First-principles data

Task: estimate the HSE06@PBE result for an isolated sheet of hexagonal PbI2 [P63mc] (4 layers).
Answer: calculated VBM–CBM gap 2.90 eV
Experiment gives bulk PbI2 (4-layer polytype, P63mc) a band gap of 2.56 eV (4.2 K).

Q: What does DFT (PBE) give for a (001) film of W2MoSi6 (about 10 Å thick ({100} on the underlying tetragonal axes), with Nb for the outermost W)?
A: The calculated VBM–CBM gap is 0.00 eV.

Q: What does PBE+D3(BJ) give for an isolated sheet of rhombohedral Sb2STe2 [R3m] (1 layer)?
A: The calculated VBM–CBM gap is 0.88 eV.

Task: estimate the HSE03 result for monoclinic In3AlGa4As8 [Pm].
Answer: calculated VBM–CBM gap 1.07 eV

Task: estimate the HSEsol result for an isolated sheet of 3R-MoSe2 (2 layers).
Answer: calculated VBM–CBM gap 1.61 eV
In the lab, MoSe2 (R3m) shows an optical gap of 1.54 eV (nanostructure, 1 layer, photoluminescence).

Task: estimate the HSE06@PBE result for rhombohedral Hf3Si3N8 [R3].
Answer: calculated VBM–CBM gap 4.08 eV

Task: estimate the DFT (PBEsol) result for the (100) monoclinic PtCu3 surface [P2/m] (12.6 Å film).
Answer: calculated VBM–CBM gap 0.00 eV
In the lab, bulk PtCu3 (disordered fcc (A1), Fm-3m) shows a band gap of 0 eV (metallic, no gap).

Task: estimate the rev-vdW-DF2 result for Mg3PbO4 [I4mm].
Answer: calculated VBM–CBM gap 2.68 eV

Q: What does r2SCANh give for geikielite (MgTiO3) [R-3]?
A: The calculated VBM–CBM gap is 4.87 eV.
Measurements on MgTiO3 (R-3) find a band gap of 3.7 eV (298 K).

Q: What does HSEsol give for PdTeS [Pca21]?
A: The calculated VBM–CBM gap is 0.00 eV.

Task: estimate the RPBE result for orthorhombic Ta3N5.
Answer: calculated VBM–CBM gap 1.20 eV

Q: What does r2SCAN+D3(BJ) give for monoclinic ordered SnS1.5Se0.5 [Cm]?
A: The calculated VBM–CBM gap is 1.40 eV.